DFT results

| formula | symmetry | system | functional | remark | result | lab value |
|---|---|---|---|---|---|---|
| SrCaNI | P-6m2 | P3m1 order with 0% unlike pairs | HSE06 hybrid DFT | - | theoretical band gap Eg 3.02 eV | - |
| Mg4CdZnS6 | P2/m | at 4 GPa | HSE06 hybrid DFT | - | theoretical band gap Eg 2.53 eV | - |
| In8P7Sb | P-4m2 | - | DFT (PBEsol) | - | bulk elastic modulus 63 GPa | - |
| FeAl6Ge2 | P-62m, hexagonal | - | r2SCAN meta-GGA | - | frequency of the lowest Γ-point optical mode (negative values denote imaginary frequencies) 87.74 1/cm | - |
| MgZnSe2 | P-6m2, hexagonal | +3% [0001] uniaxial strain | PET-MAD-S 1.6+D3(BJ) (machine-learned potential) | - | frequency of the lowest Γ-point optical mode (negative values denote imaginary frequencies) -123.8 1/cm | - |
| SeO2 | Cc, monoclinic | - | DFT-LDA | - | cell volume per atom 13.0 Å³/atom | SeO2 (P42/mbc): volume = 14.65 Å³/atom (173 K, diffraction) |
| Zr2N2Te | P-3m1, trigonal | - | r2SCAN meta-GGA | - | mass per unit volume 6.683 g/cm³; mean NN distance 2.355 angstrom; lattice parameter a 3.698 angstrom; lattice constant c 7.092 angstrom; shortest Zr–X distance (X any atom) 2.165 angstrom | - |
| MgAgCl3 | R-3, rhombohedral | - | DFT (PBEsol) | doubtful | hole eff. mass (directional harmonic avg.) 1.889 m_0 | - |
| Na3Ag3As2 | R-3m, rhombohedral | keeping the Na3Ag3Sb2 lattice | evGW@r²SCAN | - | theoretical direct gap Eg,dir 1.058 eV; 50th-percentile optical transition energy 2.806 eV | - |
| Pt2Ni3Sn4 | P3m1, trigonal | - | DFT (PBEsol) | - | C33 268.5 GPa; C44 60.03 GPa; Poisson's ratio νH in the Hill approximation 0.326; polycrystalline longitudinal sound velocity 4.431 km s⁻¹; transverse elastic wave velocity in the polycrystal 2.252 km s⁻¹; θD from elastic constants 291.1 K | - |
| Cd2Al2Se3Te2 | P-3m1, trigonal | (0001) biaxial strain, ε = -1.5% | r²SCAN+D3(BJ) | - | ΔE vs. the undeformed cell 4.289 meV per atom; average of the two in-plane principal stresses (tension taken as positive) -1.619 GPa | - |
| La6IrO12 | R-3, rhombohedral | (0001) biaxial strain, ε = +3% | DFT (PBEsol) | doubtful: two programs disagree under PBEsol | 50th-percentile optical transition energy 5.925 eV | - |
| L10 FeNi | P4/mmm, tetragonal | under an applied pressure of 4 GPa | SevenNet-0 (machine-learned potential) | without LO-TO splitting | ω_max(Γ) 285 1/cm | - |
| MoAu5 | Cmmm, orthorhombic | keeping the MoRh5 lattice | r2SCAN meta-GGA | - | magnetic moment per atom 0.30 μB/atom | - |
| Ca2Ag3Ga | R-3m, rhombohedral | - | BEEF-vdW | - | theoretical band gap Eg 0.00 eV | - |
| CoNiCuAl2 | P3m1, trigonal | under an applied pressure of 3 GPa | LAK | - | density of states N(E) averaged over approximately EF ± 0.2 eV 0.526 states/eV per atom | - |
| LiTaS3 | Pnma, orthorhombic | (010) biaxial strain, ε = +1% | DFT (PBEsol) | - | hole eff. mass (directional harmonic avg.) 0.897 m_0; ΔE vs. the undeformed cell 1.253 meV per atom; average of the two in-plane principal stresses (tension taken as positive) 1.140 GPa | - |
| CN6O | Pnma, orthorhombic | (001) biaxial strain, ε = +0.75% | r²SCAN+D3(BJ) | doubtful | electron effective mass 3.10 m_0 | - |
| stibnite Sb2S3 | Pnma | +1.5% biaxial strain in the (100) plane | r²SCAN+D3(BJ) | - | hole eff. mass (directional harmonic avg.) 0.616 m_0; ΔE vs. the undeformed cell 2.745 meV per atom; average of the two in-plane principal stresses (tension taken as positive) 1.218 GPa | - |
| TiPtSi | Pnma, orthorhombic | - | r2SCAN meta-GGA | - | lattice parameter a 6.356 angstrom; unit-cell edge length b 3.795 angstrom; lattice constant c 7.351 angstrom; mass per unit volume 10.15 g/cm³; mean NN distance 2.470 angstrom; shortest Pt–X distance (X any atom) 2.387 angstrom | a = 6.335, b = 3.801, c = 7.336 Å (powder XRD, on the paper's own axes) |
| C10H6Br2N2O4 | P-1, triclinic | under an applied pressure of 1 GPa | rVV10 | - | theoretical band gap Eg 1.21 eV | - |
| LaOsSbO6 | P312 | - | DFT (PBEsol) | - | bulk elastic modulus 138 GPa | - |
| La2OsRhSi4 | Amm2 | +1% uniaxial strain along [100] | PET-OMAD-S (machine-learned potential) | - | cell volume per atom 18.6 Å³/atom | - |
| CsRbCaFeH6 | P3m1 | - | r2SCAN meta-GGA | - | cell volume per atom 18.5 Å³/atom | - |
| BaPb2Te3 | P-3m1, trigonal | (0001) biaxial strain, ε = -1% | HSE06 hybrid DFT | - | theoretical band gap Eg 1.82 eV | - |
| Pt5Cd | Cmmm, orthorhombic | - | TM | - | ΔEf -0.14 eV/atom | - |
| Hf4O4TeS3 | Amm2, orthorhombic | - | rev-vdW-DF2 | doubtful | hole eff. mass (directional harmonic avg.) 0.334 m_0 | - |
| WPtS4 | P-3m1, trigonal | - | GFN1-xTB (tight binding) | doubtful: it relaxed to a cell whose proportions differ from the given one's by over 8% | density of states N(E) averaged over approximately EF ± 0.2 eV 0.273 states/eV per atom | - |
| Ba2SOCl2 | C2, monoclinic | keeping the Ca2SOCl2 lattice | r²SCAN+D3(BJ) | doubtful | hole eff. mass (directional harmonic avg.) 1.674 m_0 | - |
| NiPtSe2 | Pnnm, orthorhombic | keeping the NiPdSe2 lattice | PBEsol+DMFT | - | highest long-lived on-site d-electron moment in the paramagnetic (PM) phase 0.174 μ_B; max. instantaneous d moment 1.028 μ_B; quasiparticle mass enhancement 1.324 | - |
| OsPt4Ni3 | I4/mmm | - | r²SCAN+rVV10 | - | density of states N(E) averaged over approximately EF ± 0.2 eV 1.228 states/eV per atom; electron spin polarization in an energy window around EF -53.78 %; largest on-site spin moment 0.932 μ_B | - |
| wurtzite InSb | P63mc | +2.4% uniaxial strain along [0001] | DFT (PBEsol) | - | cell volume per atom 35.1 Å³/atom | unstrained InSb (F-43m): volume = 34.12 Å³/atom (diffraction) |